Simulation summary

[GGA-PBEsol] hcp Zr: density of states within about 0.2 eV of the Fermi level = 1.012 states/eV per atom
[SevenNet-0 (machine-learned potential)] Fe8MoW3 in P3m1: volume = 12.2 Å³/atom
[r²SCAN] W2CaBaO8 in I-4 (remark: doubtful): hole mass (harmonic mean over directions) = 2.486 m_e
[HSE03] MgAl2SiO6 in P-6m2, at 3 GPa: calculated band gap = 2.77 eV
[LDA] VHfS3Se in P3m1: energy of formation = -1.28 eV/atom
[PET-OMat-S (machine-learned potential)] In3V2As3 in R32: lowest optical phonon at the zone centre (negative if imaginary) = -39.28 cm⁻¹
[GGA-PBE] AlCu in P-6m2, -0.75% uniaxial strain parallel to [0001]: density of states within about 0.2 eV of the Fermi level = 0.246 states/eV per atom, mean Fermi velocity = 8.654 10⁵ m/s, energy relative to the unstrained cell = 0.499 meV/atom, uniaxial stress, positive in tension = -1.549 GPa
[EAM (force field)] Al5CuMoW in P4/mmm, (001) plane strained biaxially by +1.6%: volume = 16.3 Å³/atom
[TPSS] Ti2SrBaO6 in Pm, (100) plane strained biaxially by +1.6%: mean electron mass = 0.61 m_e
[RPBE] GaBSb2 in P3m1: energy of formation = 0.27 eV/atom
[HSE06] AlBN2 in R3m: calculated smallest direct gap = 5.369 eV
[SevenNet-l3i5 (machine-learned potential)] PbCdPt in P-43m: shear modulus (Hill average) = 14.64 GPa, Young's modulus (Hill average) = 40.99 GPa, highest zone-centre vibration of the computed cell = 119.4 cm⁻¹, energy relative to the F-43m order = 37.55 meV/atom
[LDA] SnMn2W in Fm-3m: mean Fermi velocity = 2.772 10⁵ m/s
[r²SCAN] SrAl2TiO6 in R32: mean electron mass = 1.51 m_e
[GGA-PBEsol] CuCsO in Cmcm: lowest optical phonon at the zone centre (negative if imaginary) = 36.37 cm⁻¹
[GGA-PBEsol] WSi3O8 in C2 (remark: doubtful): hole mass (harmonic mean over directions) = 6.748 m_e
[GGA-PBEsol] Ge2HfN4 in Cc: bulk modulus = 156 GPa
[r²SCAN] NiCoRu2Si8 in Cm, -2% uniaxial strain parallel to [001]: lattice constant a = 12.54 Å, lattice constant b = 3.784 Å, lattice constant c = 6.834 Å, density = 5.595 g/cm³, mean distance to the nearest neighbour = 2.294 Å, shortest distance from Ni to its first shell of neighbours = 2.272 Å
[GGA-PBE] TiTaNb4N6 in P3m1: lattice constant a = 2.951 Å, lattice constant c = 17.11 Å, density = 8.804 g/cm³, mean distance to the nearest neighbour = 2.216 Å
[GGA-PBE] GaInMn6C2 in P4/mmm, under biaxial strain of +3% in the (001) plane, other dimensions fixed: density of states within about 0.2 eV of the Fermi level = 0.973 states/eV per atom, spin polarisation near the Fermi level = -28.19 %, largest spin moment on one atom = 2.622 μB, energy relative to the unstrained cell = 23.21 meV/atom, mean in-plane stress, positive in tension = 6.142 GPa
[GGA-PBE] A-type Lu2O3 in P-3m1: shear modulus (Hill average) = 39.82 GPa, Young's modulus (Hill average) = 109.7 GPa, elastic constant C11 = 253.0 GPa, elastic constant C12 = 142.6 GPa, elastic constant C13 = 100.1 GPa; vs experiment: Lu2O3 (Ia-3): Young's modulus 178 GPa (ceramic); Lu2O3 (Mn2O3 type, Ia-3): shear modulus 69.31 GPa (polycrystal, 293 K, 96% dense, resonance)
[LDA] SnSiO4 in Cmmm, -1% biaxial strain in the (001) plane: volume = 9.5 Å³/atom
[optB88-vdW] FeBi2ScO6 in R3, +0.75% uniaxial strain parallel to [0001] (remark: not the ground state): largest spin moment on one atom = 3.928 μB
[r²SCAN] Bi2Mg2Ca in P-3m1, -1.5% uniaxial strain parallel to [0001]: lattice constant a = 4.760 Å, lattice constant c = 7.590 Å, density = 5.648 g/cm³, mean distance to the nearest neighbour = 2.995 Å, shortest distance from Ca to its first shell of neighbours = 3.303 Å, longest distance from Ca to its first shell of neighbours = 3.303 Å; vs experiment: unstrained Bi2Mg2Ca (Al2CaSi2 type, P-3m1): density 5.8 g/cm³ (direct density measurement); unstrained Bi2Mg2Ca (CaAl2Si2 type, trigonal, P-3m1): a = 4.733, c = 7.678 Å (300 K, neutron powder diffraction)